Computed values

β-Cs₂SO₄ / LAK / lattice constant a 8.211 Å / lattice parameter b 6.262 Å / c-axis length 10.955 Å [measured: a = 8.239, b = 6.256, c = 10.937 Å (diffraction, on the paper's own axes)]